First-principles data

At the HISS level, GaSbO4 in Cmmm shows a HISS-predicted energy gap of 4.22 eV and a calculated E$_g$^dir − E$_g$ (HISS) of 0.00 eV.
At the HISS level, GaSi$_2$PO$_2$N$_4$ in P1 shows a HISS-predicted energy gap of 7.03 eV and a calculated E$_g$^dir − E$_g$ (HISS) of 0.01 eV.
At the HISS level, CuAsS in Imm2 shows a HISS-predicted energy gap of 0.86 eV and a calculated E$_g$^dir − E$_g$ (HISS) of 0.34 eV.
At the HISS level, beryllium gallium oxide (BeGa$_2$O$_4$) in I$\bar{4}$2d shows a HISS-predicted energy gap of 5.87 eV and a calculated E$_g$^dir − E$_g$ (HISS) of 0.00 eV.
At the HISS level, chalcopyrite BeSiP$_2$ shows a HISS-predicted energy gap of 2.21 eV and a calculated E$_g$^dir − E$_g$ (HISS) of 0.00 eV.
At the HISS level, orthorhombic zinc silicon nitride in Pna2$_1$ shows a HISS-predicted energy gap of 5.78 eV and a calculated E$_g$^dir − E$_g$ (HISS) of 0.31 eV.
According to HISS, beta-silicon carbide has a HISS-predicted energy gap of 2.75 eV and a calculated E$_g$^dir − E$_g$ (HISS) of 3.70 eV. In the lab, SiC (F-43m) shows a band gap of 2.4 eV (3C, zincblende, 298 K).
According to HISS, CuMg2AlSe4 in I-42m has a HISS-predicted energy gap of 3.25 eV and a calculated E$_g$^dir − E$_g$ (HISS) of 0.00 eV.
According to HISS, gallium aluminum nitride (GaAlN$_2$) in R3m has a HISS-predicted energy gap of 4.91 eV and a calculated E$_g$^dir − E$_g$ (HISS) of 0.00 eV.
According to HISS, Cu2ZnSiSe4 in I-42m has a HISS-predicted energy gap of 2.04 eV and a calculated E$_g$^dir − E$_g$ (HISS) of 0.00 eV. In the lab, Cu2ZnSiSe4 (wurtz-stannite, Pmn21) shows a band gap of 2.2 eV (300 K, indirect).
At the HISS level, Cd$_2$Si$_3$Se$_7$S in Cm shows a HISS-predicted energy gap of 3.06 eV and a calculated E$_g$^dir − E$_g$ (HISS) of 0.02 eV.
At the HISS level, Li$_4$LuSc$_3$C$_2$O$_4$ in C2/m shows a HISS-predicted energy gap of 1.69 eV and a calculated E$_g$^dir − E$_g$ (HISS) of 0.02 eV.
At the HISS level, 4H-gallium nitride in P6$_3$mc shows a HISS-predicted energy gap of 3.95 eV and a calculated E$_g$^dir − E$_g$ (HISS) of 0.00 eV. As measured, GaN (2H, P63mc) has a band gap of 3.39 eV (300 K).
According to HISS, wurtzite zinc selenide in P6$_3$mc has a HISS-predicted energy gap of 2.90 eV and a calculated E$_g$^dir − E$_g$ (HISS) of 0.00 eV. Measurements on it find a band gap of 2.8 eV (wurtzite, 300 K, direct).
At the HISS level, h-magnesium oxide shows a HISS-predicted energy gap of 6.05 eV and a calculated E$_g$^dir − E$_g$ (HISS) of 0.00 eV. Experimentally, MgO (Fm-3m) has a band gap of 7.7 eV (approximate).
At the HISS level, GaAlO3 in R-3 shows a HISS-predicted energy gap of 7.26 eV and a calculated E$_g$^dir − E$_g$ (HISS) of 0.14 eV. Measurements on GaAlO3 (alloy, R-3c) find a band gap of 6.45 eV (film, XPS energy-loss onset).
At the HISS level, SiSeS in I2$_1$2$_1$2$_1$ shows a HISS-predicted energy gap of 3.97 eV and a calculated E$_g$^dir − E$_g$ (HISS) of 0.00 eV.
At the HISS level, wurtzite beryllium oxide in P6$_3$mc shows a HISS-predicted energy gap of 10.80 eV and a calculated E$_g$^dir − E$_g$ (HISS) of 0.00 eV. As measured, it has a band gap of 10.59 eV (ground-state structure, not zinc-blende).
At the HISS level, orthorhombic LaInO3 in Pnma shows a HISS-predicted energy gap of 5.19 eV and a calculated E$_g$^dir − E$_g$ (HISS) of 0.00 eV.
At the HISS level, ZnAl3SiN5 in Cm shows a HISS-predicted energy gap of 4.22 eV and a calculated E$_g$^dir − E$_g$ (HISS) of 0.05 eV.
According to HISS, CdSiSe$_2$S in C222$_1$ has a HISS-predicted energy gap of 3.65 eV and a calculated E$_g$^dir − E$_g$ (HISS) of 0.04 eV.
At the HISS level, lithium hydride (LiH) in F$\bar{4}$3m shows a HISS-predicted energy gap of 5.78 eV and a calculated E$_g$^dir − E$_g$ (HISS) of 1.20 eV.
According to HISS, As$_2$TeS$_2$ in C2 has a HISS-predicted energy gap of 2.13 eV and a calculated E$_g$^dir − E$_g$ (HISS) of 0.50 eV.
According to HISS, Sn3P4 in P-43m has a HISS-predicted energy gap of 1.66 eV and a calculated E$_g$^dir − E$_g$ (HISS) of 0.05 eV.
According to HISS, LiSi$_2$As$_3$ in Cmc2$_1$ has a HISS-predicted energy gap of 2.01 eV and a calculated E$_g$^dir − E$_g$ (HISS) of 0.32 eV.
At the HISS level, YCuS2 in P3m1 shows a HISS-predicted energy gap of 2.80 eV and a calculated E$_g$^dir − E$_g$ (HISS) of 0.75 eV.
At the HISS level, chalcopyrite cadmium tin phosphide in I$\bar{4}$2d shows a HISS-predicted energy gap of 1.58 eV and a calculated E$_g$^dir − E$_g$ (HISS) of 0.00 eV. Experimentally, it has a band gap of 1.17 eV (chalcopyrite, direct, lowest interband transition A).